Computed values

Q: What does DFT-PBE give for a two-dimensional crystal of ZrSSe (ε_biax = +0.5% in plane) (remark: doubtful)?
A: The electron affinity is 5.16 eV.

Q: What does DFT-PBE give for AuNi3 (space group R-3m)?
A: The net magnetization is 0.43 μ_B/atom.
When Ni0.75Au0.25 (alloy, Fm-3m) is measured, the saturation moment per atom is 0.32 μB (quenched solid solution, from saturation magnetisation extrapolated to 0 K).

Task: estimate the DFT-PBE result for Zr2TiSiO8 (space group I-4m2) (-2% biaxial strain in the (001) plane).
Answer: unit cell dimension a 6.634 Å, lattice parameter c 6.318 Å, mass per unit volume 4.615 g/cm³, mean distance to the closest neighbouring atom 1.784 Å, min. O–1NN distance 1.645 Å and maximum first-shell O–neighbour separation r_max 1.795 Å

Q: What does DFT-PBEsol give for ZrPtSi (space group Pnma) ((001) biaxial strain, ε = +1.5%)?
A: The unit cell dimension a is 6.681 Å, the unit-cell parameter b is 3.944 Å, the lattice parameter c is 7.459 Å, the mass per unit volume is 10.62 g/cm³, the mean distance to the closest neighbouring atom is 2.573 Å and the min. Pt–1NN distance is 2.481 Å.
In experiments on ZrPtSi (Pnma), a = 6.597, b = 3.902, c = 7.54 Å (295 K, diffraction, on the paper's own axes).

Task: estimate the DFT-PBEsol result for AuPd2 (space group P-3m1) (on the lattice of AuAg2).
Answer: computed band gap E_g 0.00 eV

Task: estimate the HSE06@PBE result for HgZnS2 (space group R3m) ((0001) in-plane biaxial strain of +3%, no out-of-plane cell relaxation).
Answer: computed band gap E_g 1.16 eV

Q: What does DFT-PBEsol give for alpha-cristobalite SiO2 (strained +1.5% in shear between [110] and [001])?
A: The softest optical mode frequency at q = 0 (negative if unstable) is 32.37 1/cm.

Q: What does DFT-PBE give for HgMnTe2 (space group P-4m2)?
A: The net magnetization is 0.00 μ_B/atom.